Experimentally, BaPtP (P213) has a band gap of 0 eV (a metal, no gap). We ran DFT-HSE06 on BaPtP (#187) and found that its calculated energy band gap is 0.00 eV. We ran DFT (LDA) on CsIrTe2 (#166) (+2.25% [0001] uniaxial strain, lateral dimensions fixed) and found that its calculated minimum direct band gap is 0.863 eV. When GeSi2 (#141) is calculated with DFT-PBEsol, the lowest zone-centre optic mode frequency (negative when imaginary) is 94.81 cm-1, the average κL at room temperature is 57.51 W/(m·K), the lattice thermal conductivity perpendicular to the c axis at room temperature is 64.19 W/(m·K) and the directionally averaged lattice thermal conductivity at room temperature without isotope scattering is 65.64 W/(m·K). We ran DFT-r2SCAN on BeCd2O3 (#44) and found that its theoretical density is 6.322 g cm⁻³, its ⟨dNN⟩ is 1.835 Å, its unit-cell parameter a is 3.137 Å, its b is 9.850 Å, its length of lattice vector c is 4.791 Å and its average Cd-site bond length (4 nearest neighbors) is 2.186 Å. We ran DFT-HSE06 on CaLaRhPd (#5) and found that its mean density of states in a window of roughly ±0.4 eV centred on EF is 0.283 states/eV per atom. When RhCo5 (#123) is calculated with DFT-r2SCAN, the mean density of states in a window of roughly ±0.2 eV centred on EF is 0.789 states/eV per atom, the spin polarisation of the electronic states near the Fermi level is -58.58 % and the highest spin moment of any atom is 2.044 Bohr magnetons. When Pb3Hg2Se3Te2 (Cm) is calculated with PET-OMat-S (machine-learned potential), the incompressibility is 20 GPa. We ran BEEF-vdW on Y2Sc2O (P4/mmm) (remark: without LO-TO splitting) and found that its maximum zone-center phonon frequency (no LO-TO splitting) is 416 cm-1. We ran DFT-PBEsol on cubic Mn2FeGa (ε_biax = -3% in the (001) plane) (remark: doubtful) and found that its volume per atom is 11.3 Å3/atom. When SrNa6F8 (R-3) is calculated with B3LYP, the calculated energy band gap is 7.92 eV. When Sc4Zr3TiIn4 (#12) is calculated with DFT-r2SCAN, the volume per atom is 22.3 Å3/atom. We ran DFT-PBEsol on Ge4SiC3 (#156) (remark: without LO-TO splitting) and found that its maximum zone-center phonon frequency (no LO-TO splitting) is 998 cm-1. We ran r2SCAN+rVV10 on YPt (#63) and found that its calculated energy band gap is 0.00 eV. When SrScZn2Ga2 (#164) is calculated with SevenNet-l3i5 (machine-learned potential), the elastic stiffness coefficient c44 is 20.31 GPa, the νH is 0.317, the longitudinal acoustic velocity (polycrystalline average) is 4.095 km s⁻¹, the speed of sound (shear waves, polycrystal) is 2.120 km s⁻¹ and the elastic Debye temperature θD is 254.6 K. Measurements on As2SSe2 (amorphous) find an optical gap of 1.62 eV (298 K, photon energy where absorption coefficient is about 8 cm-1, optical transmission). We ran HSE06+D3 on As2SSe2 (R-3m) and found that its calculated energy band gap is 0.96 eV. When Rb2HgGeSe4 (#121) is calculated with DFT-r2SCAN, the formation energy per atom is -0.84 eV per atom.